DFT results

HISS predicts that MgHg3Se2Te2 (Pmm2, No. 25) has a calculated max. energy gap near EF of 0.681 eV and a calculated HOMO-LUMO gap of 0.681 eV.
HSE06 gives a Cs-for-Ba substitution (Cs_Ba) (8-fold site) in Ba4IrO6 (R-3c, No. 167) (1 in 16) a calculated max. energy gap near EF of 1.186 eV, a calculated HOMO-LUMO gap of 0.086 eV, a net spin magnetisation per cell of 5 μB and a maximum local spin moment of 0.794 μB.
DD-r²SCANH predicts that neutral Ge on the Zr site (Ge_Zr) in Zr2TiGeO8 (C2/m, No. 12) (36-atom cell) has a calculated max. energy gap near EF of 3.879 eV and a calculated HOMO-LUMO gap of 3.879 eV.
HSE06 gives a neutral native O interstitial (O_i) in actinium oxide (Ac2O3) (P-3m1, No. 164) (30-atom cell) a calculated max. energy gap near EF of 4.938 eV and a calculated HOMO-LUMO gap of 4.938 eV.
HSE06 predicts that a Nb-for-vanadium substitution (Nb_V) in FrVN2 (Fd-3m, No. 227) (1 in 8) has a calculated max. energy gap near EF of 1.363 eV and a calculated HOMO-LUMO gap of 1.363 eV.
evGW0@r²SCAN gives YInAlN3 (P21, No. 4) a calculated max. energy gap near EF of 3.192 eV and a calculated HOMO-LUMO gap of 3.192 eV.
DD-PBE0 gives a Cd-for-Cu substitution (Cd_Cu) in cuprous chromite (CuCrO2) (Cmcm, No. 63) (1 in 8) a calculated max. energy gap near EF of 1.182 eV and a calculated HOMO-LUMO gap of 0.000 eV. Experimentally, undoped CuCrO2 (R-3m) has a band gap of 3.2 eV.
OFR2 gives Na4RuH6 (R-3c, No. 167) a calculated max. energy gap near EF of 2.146 eV and a calculated HOMO-LUMO gap of 2.146 eV.
HSE06 gives a Hg-for-B substitution (Hg_B) (site 1 of 4) in Ga3AlB4N8 (P3m1, No. 156) (6.25% Hg) a calculated max. energy gap near EF of 3.501 eV and a calculated HOMO-LUMO gap of 0.000 eV.
GLLB-SC gives a Hf-for-Ti substitution (Hf_Ti) in titanium trisulfide (TiS3) (P21/m, No. 11) (1 in 8) a calculated max. energy gap near EF of 0.883 eV and a calculated HOMO-LUMO gap of 0.883 eV. When undoped TiS3 (P21/m) is measured, the band gap is 1.0 eV.
HSE06 gives a neutral Li interstitial in Tl2PbZrS4 (C2/c) (32-atom cell) a calculated max. energy gap near EF of 1.394 eV and a calculated HOMO-LUMO gap of 0.000 eV.
LDA predicts that W3Mo2S5Se5 (Cm, No. 8) has a calculated max. energy gap near EF of 0.898 eV and a calculated HOMO-LUMO gap of 0.898 eV.
r²SCAN gives As substituting for Te in Pb2SeTe (Pmn21) (1 in 8) a calculated max. energy gap near EF of 0.614 eV and a calculated HOMO-LUMO gap of 0.000 eV. When undoped PbSe0.5Te0.5 (alloy, Fm-3m) is measured, the band gap is 0.3 eV (300 K, optical gap).
PBEsol predicts that a Te-for-Ti substitution (Te_Ti) in ramsdellite-type titanium dioxide (1 in 16) has a calculated max. energy gap near EF of 1.709 eV and a calculated HOMO-LUMO gap of 1.709 eV. As measured, undoped TiO2 (phase not stated) has a band gap of 3.0 eV (bulk).
HISS predicts that neutral Ga on the Al site (Ga_Al) (site 2 of 6) in ScGaAl6N8 (Pm, No. 6) (32-atom cell) has a calculated max. energy gap near EF of 5.686 eV and a calculated HOMO-LUMO gap of 5.686 eV.
HISS predicts that a Ga-for-In substitution (Ga_In) (site 2 of 2) in ordered In0.4Al0.6N (R3m, No. 160) (1 in 6) has a calculated max. energy gap near EF of 3.120 eV and a calculated HOMO-LUMO gap of 3.120 eV.
HSE06 gives YSc3Al2N6 (P-3m1) a calculated max. energy gap near EF of 1.344 eV and a calculated HOMO-LUMO gap of 1.344 eV.
HSE06 gives MgY2Te4 (I41/amd, No. 141) a calculated max. energy gap near EF of 1.267 eV and a calculated HOMO-LUMO gap of 1.267 eV.
SCAN+rVV10 gives Ti2Pt2GeSi (R3m, No. 160) a calculated max. energy gap near EF of 1.151 eV and a calculated HOMO-LUMO gap of 1.151 eV.
TASK gives neutral vanadium on the Li site (site 5 of 5) in beta-lithium hexafluorovanadate(III) (60-atom cell) a calculated max. energy gap near EF of 1.988 eV and a calculated HOMO-LUMO gap of 0.000 eV.
rVV10 gives a neutral Tl vacancy in Tl2CdGeSe4 (I-42m) (32-atom cell) a calculated max. energy gap near EF of 1.136 eV and a calculated HOMO-LUMO gap of 0.000 eV. As measured, undoped Tl2CdGeSe4 (tetragonal, I-42m) has a band gap of 1.71 eV.
HSE12 predicts that neutral Al on the Y site (Al_Y) in Y3AlO6 (R-3, No. 148) (40-atom cell) has a calculated max. energy gap near EF of 6.313 eV and a calculated HOMO-LUMO gap of 6.313 eV.
DD-RSH-CAM predicts that a N-for-O substitution (N_O) (site 2 of 8) in ivsite (Na3HS2O8) (1 in 32) (remark: doubtful) has a calculated max. energy gap near EF of 7.485 eV.
r²SCAN50 predicts that a Si-for-O substitution (Si_O) in CdI2-type nickel dioxide (1 in 18) has a calculated max. energy gap near EF of 4.982 eV and a calculated HOMO-LUMO gap of 4.982 eV.
HSE06 gives Fe3Al2Si3 (P-1) a calculated max. energy gap near EF of 1.061 eV and a calculated HOMO-LUMO gap of 1.061 eV. In experiments on it, the band gap is 0.18 eV (polycrystal, Arrhenius plot of resistivity).
HSE06 gives a N-for-S substitution (N_S) in LaCu3S3 (R-3, No. 148) (1 in 12) a calculated max. energy gap near EF of 2.049 eV and a calculated HOMO-LUMO gap of 0.000 eV.
LDA gives a Mg-for-Ga substitution (Mg_Ga) (site 1 of 2) in 3R-gallium selenide (1 in 14) a calculated max. energy gap near EF of 0.486 eV and a calculated HOMO-LUMO gap of 0.000 eV. When undoped GaSe (R3m) is measured, the band gap is 2.0 eV.
r²SCAN gives Se substituting for O in rock-salt ZnO (Fm-3m) (1 in 27) a calculated max. energy gap near EF of 1.164 eV and a calculated HOMO-LUMO gap of 1.164 eV. In experiments on undoped ZnO (phase not stated), the band gap is 3.37 eV (direct, bulk, approximate).
HSE06 gives S substituting for O (site 1 of 7) in PbFe2P4O14 (P-1) (1 in 28) (remark: not the ground state) a calculated max. energy gap near EF of 3.126 eV, a calculated HOMO-LUMO gap of 3.126 eV, a net spin magnetisation per cell of 20 μB and a maximum local spin moment of 4.229 μB.
r²SCAN+D3(BJ) gives Rb3KZn2Ge2 (Pm, No. 6) a calculated max. energy gap near EF of 0.651 eV and a calculated HOMO-LUMO gap of 0.651 eV.
HSE06 predicts that a Mg-for-Ag substitution (Mg_Ag) (site 2 of 2) in BeAg2GeO4 (I-4, No. 82) (1 in 8) has a calculated max. energy gap near EF of 1.814 eV and a calculated HOMO-LUMO gap of 0.000 eV.
MS0 predicts that a neutral interstitial H atom (H_i) in SrBiBS4 (P-1, No. 2) (28-atom cell) has a calculated max. energy gap near EF of 1.904 eV and a calculated HOMO-LUMO gap of 0.000 eV.